Calculated properties

Within r2SCAN meta-GGA, SrAuSi [Pmma, no. 51] is found to have a lattice parameter a of 4.028 angstrom, a cell length b of 4.570 angstrom, a lattice constant c of 8.013 angstrom, a D_calc of 7.039 g cm⁻³ and a mean NN distance of 2.684 angstrom. Mg₂Cd₂Sn₂Se₅S [Cm, no. 8] was studied in DFT (PBEsol), where its compression modulus equals 65 GPa. fergusonite LuNbO₄ (-1% biaxial strain in the (001) plane) was studied in r2SCAN meta-GGA (remark: without LO-TO splitting), where its top zone-centre optical mode equals 820 cm-1. NiCd₃O₄ [Pmmm, no. 47] was studied in HSE12s, where its electron effective mass m* equals 0.22 m₀. TaWN₂ [Cmc2₁, no. 36] was studied in AM05, where its ΔHf equals -0.97 eV atom⁻¹. Within rVV10, MgV₂O₂F₈ [C2/m, no. 12] is found to have a mean atomic volume of 14.3 Å^3/atom. Within PET-OMat-S (machine-learned potential), Hg₆S₃Se₂Te [R3m, no. 160] is found to have a minimum optical phonon frequency ω_min at the Γ point (imaginary modes negative) of 17.19 cm-1. Ge3C [R-3m] (on the lattice of Si3C) was studied in PET-OMat-S (machine-learned potential) (remark: without LO-TO splitting), where its top zone-centre optical mode equals 759 cm-1. CsInW₂O₈ [P-3m1, no. 164] was studied in HSE06 hybrid DFT, where its mean atomic volume equals 21.0 Å^3/atom. Within DFT (PBEsol), ZrNbMn₂ [P4/mmm, no. 123] is found to have a compression modulus of 196 GPa. NaInTe2 [P-3m1] was studied in DFT (PBEsol), where its electron effective mass m* equals 0.31 m₀. Within MS-B86bl, HfGe [Cmcm] is found to have a calculated band gap Eg of 0.00 eV. In the lab, HfGe (Pnma) shows a band gap of 0 eV (metallic, no gap). Ca₃GeO [Imma, no. 74] was studied in SevenNet-0 (machine-learned potential), where its mean atomic volume equals 21.4 Å^3/atom. As measured, Ca3GeO (Pm-3m) has a volume of 21.14 Å³/atom (diffraction). Al₃GaC₂O₂ [Fmm2, no. 42] (-1.6% uniaxial strain along [010]) was studied in DFT (PBEsol), where its strain energy per atom equals 2.015 meV/atom and its longitudinal stress in uniaxial tension (+) or compression (−) equals -3.558 GPa. Within r2SCAN+rVV10, Sn₂Ge₂Se₃Te [Pm, no. 6] (+1.5% uniaxial strain along [010]) is found to have a strain energy per atom of 0.921 meV/atom and a longitudinal stress in uniaxial tension (+) or compression (−) of 0.736 GPa. Within DFT (PBEsol), sphalerite-type CdSe (-2.4% uniaxial strain along [111]) is found to have a mean atomic volume of 28.0 Å^3/atom. When unstrained CdSe (P63mc) is measured, the volume is 28.05 Å³/atom (diffraction).